Task: estimate the LAK result for CdSn<sub>3</sub>O<sub>4</sub> (space group P4mm).
Answer: electron effective mass m* 0.91 mₑ

Q: What does DFT (PBE) give for ordered TiS<sub>1.75</sub>Se<sub>0.25</sub> (space group R3m)?
A: The lowest ω<sub>opt</sub>(Γ) (< 0 if imaginary) is 38.42 1/cm.

Task: estimate the DFT (PBEsol) result for ordered Sc<sub>0.5</sub>In<sub>0.5</sub>N (space group R-3m).
Answer: total (electronic + ionic) dielectric constant 43

Q: What does PBE+D3 give for MgCdZnO<sub>3</sub> (space group Cm)?
A: The electron effective mass m* is 0.18 mₑ.

Q: What does r2SCAN meta-GGA give for ordered Cs<sub>0.5</sub>Li<sub>0.5</sub>AuCl<sub>3</sub> (space group I-4m2)?
A: The mean atomic volume is 29 Å3/atom.

Task: estimate the PET-OMAD-S (machine-learned potential) result for B1 LaS.
Answer: mean atomic volume 25 Å3/atom
Measurements on it find a volume of 25.08 Å³/atom (diffraction).

Task: estimate the HSE06@PBE result for Y2HfGeO7 (space group Cm) (+0.8% uniaxial strain along [010]).
Answer: calculated band gap 6.1 eV

Q: What does DFT (PBE) give for Ta<sub>2</sub>O<sub>5</sub> (space group I4/mmm)?
A: The relative total energy (Pmm2 phase taken as zero) is 73.08 meV per atom.